| Formula | Symmetry | Case | Theory | Remark | Result | measured |
|---|---|---|---|---|---|---|
| beta-GaS | - | -1.5% biaxial strain in the (0001) plane | PET-MAD-S 1.6+D3(BJ) (machine-learned potential) | - | lowest optical phonon at the zone centre (negative if imaginary) 23.14 cm⁻¹ | - |
| HfSn3S8 | Pmmm | - | SevenNet-l3i5 (machine-learned potential) | - | lowest optical phonon at the zone centre (negative if imaginary) -72.40 cm⁻¹ | - |
| rhombohedral Al2GaIn2P5 | R3m | - | SevenNet-l3i5 (machine-learned potential) | - | volume 22.9 Å³/atom | - |
| rhombohedral Sn4S7Se | R3m | - | LDA | - | lattice constant a 7.321 Å; lattice constant c 17.73 Å; density 4.711 g/cm³; mean distance to the nearest neighbour 2.568 Å; shortest distance from S to its first shell of neighbours 2.556 Å; longest distance from S to its first shell of neighbours 2.566 Å | - |
| Cd4Mg4Te7Se | P3m1 | - | GGA-PBEsol | - | density 4.782 g/cm³; mean distance to the nearest neighbour 2.736 Å; lattice constant a 9.076 Å; lattice constant c 7.394 Å; mean distance from the Mg site to its 4 nearest neighbours 2.768 Å | - |
| rhombohedral Al6GaN7 | R3m | - | GGA-PBEsol | - | lattice constant a 3.108 Å; lattice constant c 53.28 Å; density 3.685 g/cm³; mean distance to the nearest neighbour 1.897 Å; shortest distance from Al to its first shell of neighbours 1.886 Å; longest distance from Al to its first shell of neighbours 1.901 Å | - |
| tetragonal InLi5N2Te | P4/mmm | - | LDA | - | elastic constant C13 25.92 GPa; elastic constant C33 149.6 GPa; elastic constant C44 15.59 GPa | - |
| Co4GeSi3 | P21 | - | SevenNet-l3i5 (machine-learned potential) | - | bulk modulus 187 GPa | - |
| baddeleyite-type HfO2 | - | -1.2% biaxial strain in the (001) plane | HSE06@PBE | - | theoretical smallest direct gap 6.039 eV | unstrained HfO2 (monoclinic, P21/c): smallest direct gap = 5.61 eV (powder, 300 K, diffuse reflectance) |
| rhombohedral TiBi2MgO6 | R3 | +0.8% biaxial strain in the (0001) plane | LDA | - | lattice constant a 5.567 Å; lattice constant c 13.56 Å; density 8.023 g/cm³; mean distance to the nearest neighbour 2.026 Å; shortest distance from O to its first shell of neighbours 1.885 Å; longest distance from O to its first shell of neighbours 2.391 Å | - |
| Y2SnTiO6 | R32 | - | GGA-PBEsol | - | theoretical smallest direct gap 1.005 eV | - |
| tetragonal Ni2Pt5CoFe2 | P4mm | +1% biaxial strain in the (100) plane | PET-OMat-S (machine-learned potential) | - | energy relative to the unstrained cell 3.159 meV/atom; mean in-plane stress, positive in tension 3.663 GPa | - |
| NaBiHf2O6 | R3 | at 4 GPa | GGA-PBE | doubtful | hole mass (harmonic mean over directions) 2.196 m_e | - |
| TlYS2 | R-3m | - | GGA-PBEsol | without LO-TO splitting | highest zone-center phonon frequency 266 cm-1 | - |
| trigonal ZnCdMgO3 | P-3m1 | +2% biaxial strain in the (11-20) plane, other dimensions held | HSE | - | theoretical smallest direct gap 2.350 eV | - |
| rhombohedral H3Cu2O3I | R-3m | - | r²SCAN | - | net magnetic moment 0.22 μB/atom | - |
| cubic YF3 | Pm-3m | - | GGA-PBE | - | density 2.892 g/cm³; mean distance to the nearest neighbour 2.188 Å; lattice constant a 4.376 Å; mean distance from the Y site to its 6 nearest neighbours 2.188 Å | YF3 (orthorhombic YF3 type, Pnma): density = 5.069 g/cm³ (X-ray density, X-ray diffraction) |
| orthorhombic TaHfSi | Ima2 | on the lattice of HfWSi | WC | - | density of states within about 0.2 eV of the Fermi level 0.508 states/eV per atom | - |
| orthorhombic CoRu2Hf3As3 | Amm2 | +0.75% biaxial strain in the (001) plane | WC | - | theoretical band gap 0.00 eV | - |
| Ge2SSe | - | 2D slab | GGA-PBEsol | - | ionization energy 4.41 eV | - |
| NaCrSe2 | C2/m | at 3 GPa | GGA-PBE | not the ground state | net magnetic moment 0.00 μB/atom | NaCrSe2 (R-3m) at ambient pressure: saturation moment per atom = 0.75 μB (single crystal, in a saturating field, 2 K, SQUID magnetometry) |
| Sr2HfSnO6 | I4/m | - | LDA | doubtful | hole mass (harmonic mean over directions) 2.063 m_e | - |
| rhombohedral Cd5Se2Te3 | R3m | - | r²SCAN | - | hole mass (harmonic mean over directions) 0.224 m_e | - |
| trigonal AlBAs2 | P-3m1 | - | GGA-PBEsol | doubtful: it includes the strain energy of another functional's geometry | formation energy 0.20 eV/atom | - |